Calculations on w-aluminum nitride with DFT-HSE06 yield a mean atomic volume of 10.4 A^3/atom. Experimentally, AlN (P63mc) has a volume of 10.43 Å³/atom (diffraction). Calculations on Pu<sub>2</sub>Rh<sub>2</sub>In in P4/mbm with PET-OMat-S (machine-learned potential) yield a bulk modulus K of 98 GPa.